First-principles data

In2PdHg2Cl8 (space group C2/m) was studied in HSE06, where its calculated smallest direct gap equals 2.386 eV. As measured, unstrained SnS (alpha-SnS, orthorhombic Pnma) has a smallest direct gap of 1.39 eV (single crystal, 27 K, spectroscopic ellipsometry). Within SCAN, beta-SnS (space group Cmcm) (+0.8% uniaxial strain along [010]) (remark: doubtful: the k-points may have missed a band edge, or a crossing of bands) is found to have a calculated smallest direct gap of 0.944 eV. SrCaLa4O8 (space group Amm2) was studied in WC, where its calculated smallest direct gap equals 2.633 eV. Within HSE06, ScAg3As2O8 (space group C2/m) (+1.6% biaxial strain in the (100) plane) is found to have a calculated smallest direct gap of 2.893 eV, an energy relative to the unstrained cell of 2.268 meV/atom and a mean in-plane stress, positive in tension of 1.858 GPa. Within HSE06@PBE, Ca2AsI (space group P3m1) ([0001], [1-100] shear strain component = +2.25%) is found to have a calculated smallest direct gap of 2.794 eV. Within GW (G0W0@r2SCAN), MgZnCo4S8 (space group F-43m) (under biaxial strain of -3% in the (111) plane, other dimensions fixed) is found to have a calculated smallest direct gap of 1.452 eV. Pb2TiO4 (space group I4/mmm) was studied in HSE06, where its calculated smallest direct gap equals 2.694 eV. Measurements on unstrained MgSiAs2 (I-42d) find a band gap of 1.83 eV. chalcopyrite MgSiAs2 (under biaxial strain of -1.5% in the (100) plane) was studied in PBEsol, where its calculated smallest direct gap equals 0.970 eV. Experimentally, unstrained MgSiO3 (enstatite, Pbca) has a band gap of 8.8 eV (300 K, normal-incidence specular reflectance). akimotoite (MgSiO3) (under biaxial strain of -3% in the (11-20) plane) was studied in LDA, where its calculated smallest direct gap equals 6.654 eV. Na2Li2MgZnTe4 (space group Cm) (uniaxial [010] strain of +3.6%) was studied in BLYP, where its calculated smallest direct gap equals 1.087 eV. Within HSE06+D3, C5FeO5 (space group C2/c) (under 3 GPa) is found to have a calculated smallest direct gap of 4.791 eV. Within HSE06, post-aragonite CaCO3 is found to have a calculated smallest direct gap of 6.443 eV. Within r2SCAN, LiCd2ScTe4 (space group I-42m) is found to have a calculated smallest direct gap of 2.154 eV. Within MS0, In3Al3P4As2 (space group P3m1) (+3% biaxial strain in the (0001) plane, other dimensions held) is found to have a calculated smallest direct gap of 1.231 eV. Within HSE06, CuAgSiSSe2 (space group P21) is found to have a calculated smallest direct gap of 2.229 eV and a median energy of the optical transitions of 6.095 eV. Within HSE06@PBE, ordered Ga0.5Al0.5N (space group Cm) is found to have a calculated smallest direct gap of 4.281 eV.